DFT results

crystal	symmetry	experimental value	method	volume [Å^3/atom]
Ag8Se	I4/mmm	-	HSE	18
NaLiAs2S4	P1	-	r²SCAN	22
Pr2Mn3Cu9As7	P-6	volume 16.13 Å³/atom (173 K, diffraction)	r²SCAN	16
Hg3BeSe4	I-42m	-	r²SCAN	26
Cu16Mg7FeO32	C2	-	r2SCAN+U	11
In2BiTe	R-3m	-	r2SCAN+rVV10	30
Cu2NiSiO5	C2/m	-	r2SCAN+U	11
NdY3Mo8O30	P1	-	HSE	17
orthorhombic Ni3(AsO4)2	-	volume 10.51 Å³/atom (diffraction)	r2SCAN+U+rVV10	10
GdInBr6	C2	-	r2SCAN+rVV10	33
VCo47Ga16	Fmm2	-	r²SCAN	12
Ta8B11	Cmcm	-	r²SCAN	10